Computed values

When TaOTe (Cmmm, #65) is calculated with r²SCAN, the calculated band gap E$_{g}$ is 0.00 eV.
When In$_{3}$GaSe$_{3}$S (P3m1, #156) is calculated with PBE+D3(BJ), the hole effective mass (harmonic mean over directions) is 0.164 mₑ.
We ran GGA-PBEsol on perovskite-type GdRh$_{3}$B (-1.2% uniaxial strain along [001]) and found that its density ρ is 11.04 g/cc, its mean nearest-neighbor separation is 2.244 angstrom, its minimum first-shell coordination distance d$_{min}$ of Rh is 2.057 angstrom, its maximum distance from Rh to its first-shell neighbors is 2.088 angstrom and its mean transverse strain ε$_{trans}$ is 0.299 %.
Measurements on unstrained NaNbO3 (Pbcm) find a smallest direct gap of 4.45 eV (295 K, spectroscopic ellipsometry). We ran PBE0 on NaNbO$_{3}$ (R3m, #160) (+2.4% biaxial strain in the (0001) plane, other dimensions held) and found that its calculated minimum direct band gap is 5.756 eV.
When Sc2Ru3Ni3C2 (P-4m2) (+2% biaxial strain in the (001) plane) is calculated with MACE-MPA-0 (machine-learned potential), the elastic strain energy is 10.56 meV atom⁻¹ and the average in-plane stress (σ$_{xx}$ + σ$_{yy}$)/2 (tensile > 0) is 6.411 GPa.
When ordered Ge$_{0.75}$Si$_{0.25}$O$_{2}$ (P2, #3) (-1.5% biaxial strain in the (100) plane) is calculated with rigid-ion Morse (force field), the average volume per atom is 8.9 Å³/atom.
When TiTaC2 (R-3m) (+1% uniaxial strain along [0001]) is calculated with PET-OMat-S (machine-learned potential), the elastic strain energy is 1.207 meV atom⁻¹ and the axial stress under uniaxial loading (tensile positive) is 3.700 GPa.
When ZrBeSi (P63/mmc) (+1.5% biaxial strain in the (10-10) plane, other dimensions held) is calculated with r²SCAN, the min. optical phonon freq. at Γ (imag. as negative) is 170.3 cm^-1.
We ran r²SCAN on Cd2Zn3S3Se2 (R3m) (+3% uniaxial strain along [0001], other dimensions held) and found that its mean nearest-neighbor separation is 2.420 angstrom, its minimum first-shell coordination distance d$_{min}$ of Cd is 2.538 angstrom and its maximum distance from Cd to its first-shell neighbors is 2.693 angstrom.
We ran revTPSS on HfSn$_{3}$O$_{6}$ (P4/mmm, #123) (at 2 GPa) and found that its average volume per atom is 13.5 Å³/atom.
We ran GGA-PBE on ScB4N5 (R3m) (on the lattice of AlB4N5) and found that its mean nearest-neighbor separation is 1.551 angstrom and its ⟨d⟩ from the Sc site to its 4 NNs is 1.931 angstrom.
In the lab, BN (F-43m) shows a volume of 5.91 Å³/atom (diffraction). We ran GFN1-xTB (tight binding) on BN (P-6m2) and found that its average volume per atom is 9.3 Å³/atom.
We ran r²SCAN on ordered Sn$_{0.125}$Si$_{0.375}$Ge$_{0.5}$ (Amm2, #38) (+2.4% biaxial strain in the (001) plane, other dimensions held) and found that its calculated band gap E$_{g}$ is 0.24 eV.
We ran LAK on ordered ZnS$_{0.8}$Se$_{0.2}$ (R3m, #160) (remark: doubtful: it includes the strain energy of another functional's geometry) and found that its formation energy per atom is -1.05 eV per atom.
When Ti$_{3}$V$_{3}$GeSi$_{2}$ (P$\bar{6}$2m, #189) is calculated with PET-OMat-S (machine-learned potential) (remark: without LO-TO splitting), the highest phonon wavenumber at q = 0 (without LO–TO splitting) is 384 cm^-1.
Experiment gives BaTiO3 (P4mm) at ambient pressure a volume of 12.81 Å³/atom (298 K, diffraction). We ran rigid-ion Morse (force field) on tetragonal perovskite BaTiO$_{3}$ (at 8 GPa) (remark: doubtful) and found that its average volume per atom is 12.3 Å³/atom.
When Mn$_{6}$SnO$_{8}$ (Immm, #71) is calculated with PBE+U, the unit-cell parameter a is 6.691 angstrom, the unit-cell edge length b is 6.993 angstrom and the lattice constant c is 9.890 angstrom.
We ran TPSS on HfPtSi (Pnma) (remark: doubtful: it includes the strain energy of another functional's geometry) and found that its formation energy per atom is -1.13 eV per atom.
When La$_{2}$ScTaO$_{7}$ (Cmmm, #65) is calculated with GGA-PBE, the density ρ is 6.389 g/cc, the mean nearest-neighbor separation is 2.151 angstrom, the unit-cell parameter a is 7.505 angstrom, the unit-cell edge length b is 10.98 angstrom, the lattice constant c is 3.885 angstrom and the ⟨d⟩ from the Sc site to its 8 NNs is 2.482 angstrom.
When BaPbCu$_{2}$O$_{4}$ (Amm2, #38) is calculated with MACE-MPA-0 (machine-learned potential), the average volume per atom is 16.2 Å³/atom.
When low quartz (SiO$_{2}$) (+2% biaxial strain in the (0001) plane, other dimensions held) is calculated with PET-OMAD-S+D3(BJ) (machine-learned potential), the elastic strain energy is 2.533 meV atom⁻¹ and the average in-plane stress (σ$_{xx}$ + σ$_{yy}$)/2 (tensile > 0) is 1.608 GPa.
When Ba3AsPO8 (R3m) is calculated with r²SCAN, the hole effective mass (harmonic mean over directions) is 2.718 mₑ.
When PdAg2ZnAl4 (Amm2) (-1.6% biaxial strain in the (010) plane) is calculated with WC, the electronic density of states near the Fermi level (within about 0.2 eV) is 0.225 states/eV per atom and the average in-plane stress (σ$_{xx}$ + σ$_{yy}$)/2 (tensile > 0) is -1.461 GPa.
We ran GGA-PBEsol on HgBeS$_{2}$ (P6$_{3}$mc, #186) and found that its bulk modulus K is 70 GPa.
When TiSiO4 (Cmmm) is calculated with vdW-DF-cx, the calculated band gap E$_{g}$ is 1.06 eV.
When Cu$_{2}$InAlO$_{4}$ (P$\bar{3}$m1, #164) (+2% biaxial strain in the (10-10) plane, other dimensions held) is calculated with PBE+D3(BJ), the calculated band gap E$_{g}$ is 0.56 eV.
We ran GFN1-xTB (tight binding) on GeSi3C4 (P3m1) (-0.75% uniaxial strain along [0001]) and found that its average volume per atom is 11.5 Å³/atom.
When Na$_{2}$SeO (P31m, #157) is calculated with GGA-PBE, the density ρ is 2.902 g/cc, the mean nearest-neighbor separation is 2.113 angstrom, the unit-cell parameter a is 7.509 angstrom, the lattice constant c is 4.955 angstrom and the average first-shell bond length around the Se site is 1.881 angstrom.
We ran PET-OMAD-S (machine-learned potential) on MnWCoNi (Fmmm, #69) (-1.5% biaxial strain in the (001) plane) and found that its average volume per atom is 11.3 Å³/atom.
When Sr$_{3}$TiRuO$_{7}$ (I4mm, #107) (on the lattice of Sr3HfRuO7) is calculated with GGA-PBE (remark: doubtful), the net spin moment is 0.17 μB per atom.
We ran GGA-PBEsol on HfTiSi$_{2}$O$_{8}$ (Pmmm, #47) (-3% biaxial strain in the (010) plane) and found that its average volume per atom is 9.3 Å³/atom.
When Cs$_{2}$HfF$_{6}$ (P$\bar{3}$m1, #164) is calculated with GGA-PBE, the calculated minimum direct band gap is 7.867 eV.